Experiment gives CuInS2 (I-42d) a volume of 21.20 Å³/atom (diffraction). Calculations on CuInS2 (Pnma, #62) with PET-OMAD-S (machine-learned potential) yield a cell volume per atom of 19.1 A^3/atom.
Calculations on the (001) surface of Ca2Pd2Au3 (C2/m) (12.8 Å film) with HSE yield a DOS near E_F (about ±0.2 eV) of 0.289 states/eV per atom.
With HSE, we obtain for Cd3Sn3WO12 (R3, #146) a calculated widest band gap in the vicinity of the Fermi level of 3.062 eV and a calculated E_LUMO − E_HOMO of 3.062 eV.
Calculations on the SrSb2 (110) surface (P21/m, #11) (9.5 Å thick film) with optB88-vdW (remark: doubtful: it includes the strain energy of another functional's geometry) yield a surface energy σ of 0.62 J/m².
Calculations on a neutral N vacancy (site 3 of 6) in ScIn3Ga2N6 (P3m1) (36-atom cell) with r²SCAN (remark: doubtful: the moment doesn't fit the electron count, so bands are partly filled on this k-mesh) yield a total magnetic moment per cell of 0.875 μB and a maximum local spin moment of 0.076 μB.
Calculations on SrMg2InGe (I4mm, #107) with HLE17 yield a DOS near E_F (about ±0.4 eV) of 0.280 states/eV per atom.
With r2SCAN+rVV10, we obtain for substitutional bromine on the oxygen site (Br_O) in GeO (Pca21, #29) (on 1 of 16 sublattice sites) an a of 5.281 angstrom, a b-axis lattice constant of 5.416 angstrom, a lattice parameter c of 4.788 angstrom, a mean dopant-site bond length (CN = 3) of 2.799 angstrom and a lattice volume change on a per-atom basis of 8.468 %.
With TASK, we obtain for a 2D slab of ZrPt2S2Se4 (Cm, #8) (2 layers thick) a calculated minimum vertical band gap of 1.457 eV.
Calculations on WTiC2 (Pmm2, #25) with r2SCAN+D3(BJ)-ATM+SOC yield a DOS near E_F (about ±0.4 eV) of 0.683 states/eV per atom.
With r²SCAN, we obtain for a neutral silver-on-strontium antisite (Ag_Sr) in Sr2AgAuO4 (C2/m, #12) (24-atom simulation cell) a maximum local spin moment of 0.200 μB.
Calculations on SrMn2F6 (C2/m, #12) with GGA-PBEsol (remark: not the ground state; without LO-TO splitting) yield a highest Γ-point phonon frequency of 434 cm-1.
Calculations on a neutral aluminum-on-calcium antisite (Al_Ca) in CaPt4Al6 (P-6m2, #187) (66-atom simulation cell) with r²SCAN yield a DOS near E_F (about ±0.4 eV) of 0.342 states/eV per atom.
With PET-OMAD-S+D3(BJ) (machine-learned potential), we obtain for substitutional gallium on the tin site (Ga_Sn) (site 3 of 6) in Sn6Ge3Si5 (Cm, #8) (on 1 of 18 sublattice sites) a substitution energy of -0.16 eV.
Calculations on substitutional iron on the manganese site (Fe_Mn) in LiMnPO4 (Cmcm, #63) (on 1 of 4 sublattice sites) with r²SCAN (remark: not the ground state; doubtful: it includes the strain energy of another functional's geometry) yield a substitution energy of 1.43 eV.
Experimentally, undoped MgSiO3 (enstatite, Pbca) has a band gap of 8.8 eV (300 K, normal-incidence specular reflectance). With DD-r2SCANH, we obtain for substitutional rhenium on the silicon site (Re_Si) in akimotoite (MgSiO3) (R-3, #148) (on 1 of 8 sublattice sites) a calculated widest band gap in the vicinity of the Fermi level of 5.700 eV, a calculated E_LUMO − E_HOMO of 5.700 eV, a total magnetic moment per cell of 3 μB and a maximum local spin moment of 2.764 μB.
With HSE12s, we obtain for a neutral gallium monovacancy (V_Ga) in Ba2GaBi5 (I4mm, #107) (32-atom simulation cell) a DOS near E_F (about ±0.4 eV) of 0.467 states/eV per atom.